Calculated properties

| crystal | symmetry | case | method | result | experiment |
|---|---|---|---|---|---|
| Mn2Be17 | R-3m | - | r²SCAN | mass density 2.72 g cm⁻³; E_hull (compound itself excluded from the hull) -10 meV atom⁻¹; cohesive energy 3.83 eV/atom; total density of states (TDOS) at EF 0.12 per eV per atom | - |
| PbB2O3F2 | Pba2 | - | r2SCAN+rVV10 | shear modulus 53.1 GPa; Young modulus 131 GPa | - |
| TlAlF4 | Cmc21 | - | r²SCAN | magnetic moment 0.00 μB/atom | - |
| BaFe2Se3 | Amm2 | - | r2SCAN+rVV10 | mean atomic volume 24.7 Å^3/atom | BaFe2Se3 (Pnma): volume = 25.21 Å³/atom (300 K, diffraction) |
| Ca2Co4GaP3 | Amm2 | - | r²SCAN | ΔHf -0.73 eV/atom | - |
| MgFeScS4 | Imma | - | r²SCAN | magnetic moment 0.00 μB/atom | - |
| SrLu2ZrO6 | R3 | - | DD-r2SCANH with spin-orbit coupling | theoretical band gap 7.24 eV | - |
| NaV2F6 | P4/nbm | - | r2SCAN+U | ΔHf -3.09 eV/atom | - |
| KAg2VS4 | I-42m | - | r2SCAN+rVV10 | magnetic moment 0.00 μB/atom | - |
| MnCo4Al3 | Im-3m | - | r2SCAN+rVV10 | mean atomic volume 11.2 Å^3/atom | - |
| monoclinic V2O3 | - | - | r2SCAN+U | mass density 4.91 g cm⁻³; E_hull (compound itself excluded from the hull) -47 meV atom⁻¹ | V2O3 (R-3c): density = 4.87 g/cm³ (293 K) |
| spinel MnFe2O4 | - | double counting: following, kelvin: 600 | PBEsol+DMFT at 600 K | relative DMFT spectral weight of the magnetic ions at the poorer gap edge (taken as 0 for no gap or a gap set by a wide band) 42 % | - |